Calculated properties

optB88-vdW run on NbPS (space group Immm, orthorhombic) finished: theoretical electronic band gap = 0.00 eV; vs expt.: band gap = 0 eV (a metal, no gap)
WC run on HfTi2Al4 (space group I4/mmm, tetragonal) finished: theoretical electronic band gap = 0.00 eV
HSE06 hybrid DFT run on PdIn (space group Pm-3m), -2% biaxial strain in the (111) plane finished: theoretical electronic band gap = 0.00 eV; vs expt.: unstrained PdIn (B2, Pm-3m): band gap = 0 eV (a metal, no gap)
DD-RSH-CAM run on wurtzite AlAs (space group P63mc) finished: theoretical electronic band gap = 2.45 eV; vs expt.: AlAs (F-43m): band gap = 2.16 eV
HSE06 hybrid DFT run on Zn2SnSeS3 (space group Cm) finished: theoretical electronic band gap = 2.60 eV
HSE03 run on SrAu2InSn (space group Imm2) finished: theoretical electronic band gap = 0.00 eV
GW (G0W0@r2SCAN) run on H2InI2Br3 (space group P1, triclinic) finished: theoretical electronic band gap = 4.80 eV
DFT (PBEsol) run on Li2MgCd (space group Fm-3m), on the lattice of Li2MgIn finished: theoretical electronic band gap = 0.00 eV
HSE06 hybrid DFT run on Cd2STe (space group P3m1) finished: theoretical electronic band gap = 0.88 eV
HSEsol run on TiNi4Ga (space group Cmmm) finished: theoretical electronic band gap = 0.00 eV
r2SCAN+rVV10 run on LiScSn2O6 (space group R3, rhombohedral), +1.2% axial strain in the [0001] direction finished: theoretical electronic band gap = 3.35 eV
HSE06 hybrid DFT run on CaHOBr (space group P63mc, hexagonal) finished: theoretical electronic band gap = 5.68 eV
HSE06 hybrid DFT run on ordered BaS0.5Se0.5 (space group P4/mmm, tetragonal) finished: theoretical electronic band gap = 2.98 eV
HSE06 hybrid DFT run on cesium zirconium chloride (space group P-3m1, trigonal), +1.5% axial strain in the [1-100] direction finished: theoretical electronic band gap = 5.03 eV; vs expt.: Cs2ZrCl6 (Fm-3m): optical gap = 4.77 eV (nanostructure, UV-visible absorption onset)
HSE06 hybrid DFT run on AlBN2 (space group R3m, rhombohedral), -0.8% axial strain in the [0001] direction finished: theoretical electronic band gap = 4.57 eV
DFT (PBEsol) run on Ta2Ti (space group I4/mmm, tetragonal) finished: theoretical electronic band gap = 0.00 eV
HSE06 hybrid DFT run on Mg2AgZnHg2 (space group C2/m, monoclinic) finished: theoretical electronic band gap = 0.00 eV
DFT (PBEsol) run on Cu2ZnGeTeSe3 (space group P1, triclinic) finished: theoretical electronic band gap = 0.00 eV
HSE06 hybrid DFT run on Cs2SrMg2S4 (space group C2/m, monoclinic), ε_biax = -0.8% in the (001) plane finished: theoretical electronic band gap = 3.77 eV
HSE06 hybrid DFT run on Mg2CdZn2S5 (space group I-4m2) finished: theoretical electronic band gap = 3.36 eV
vdW-DF2 run on RePt8 (space group I4/mmm) finished: theoretical electronic band gap = 0.00 eV
HSEsol run on iron disilicide (space group P4/mmm, tetragonal), uniaxial [001] strain of +2%, laterally clamped finished: theoretical electronic band gap = 0.00 eV; vs expt.: unstrained FeSi2 (Cmce): band gap = 0.87 eV (direct, optical absorption)
MS0 run on Mo2SSe2Te (space group R3m, rhombohedral), ε_biax = +2.4% in the (0001) plane (remark: doubtful: the gap is so narrow that the bands may be crossed or inverted) finished: theoretical electronic band gap = 0.10 eV
DD-RSH-CAM run on wurtzite AlSb (space group P63mc) finished: theoretical electronic band gap = 1.57 eV; vs expt.: AlSb (F-43m): band gap = 1.6 eV
DFT (PBEsol) run on MgTiCu2Ga2 (space group P-3m1, trigonal), fixed MgScCu2Ga2 cell finished: theoretical electronic band gap = 0.00 eV
r2SCAN+D3(BJ) run on BaScAgSe3 (space group Cmcm, orthorhombic) finished: theoretical electronic band gap = 1.19 eV
DFT (PBEsol) run on Ag5PdSn2 (space group I4/mmm) finished: theoretical electronic band gap = 0.00 eV
vdW-DF3-opt1 run on AlPGeS (space group P3m1), on the lattice of AlPSiS finished: theoretical electronic band gap = 0.69 eV
HSE06 hybrid DFT run on ordered Mg0.75Zn0.25O (space group C2/m, monoclinic), at 6 GPa finished: theoretical electronic band gap = 5.40 eV
HSE06 hybrid DFT run on In4BP5 (space group R3m), on the lattice of Ga4BP5 (remark: doubtful) finished: theoretical electronic band gap = 0.40 eV
r2SCAN+D3(BJ) run on IrSnSe4 (space group C2/m, monoclinic), ε_biax = +1.6% in the (100) plane finished: theoretical electronic band gap = 0.00 eV
HSEsol run on Al3Ga3P4As2 (space group P3m1) finished: theoretical electronic band gap = 1.76 eV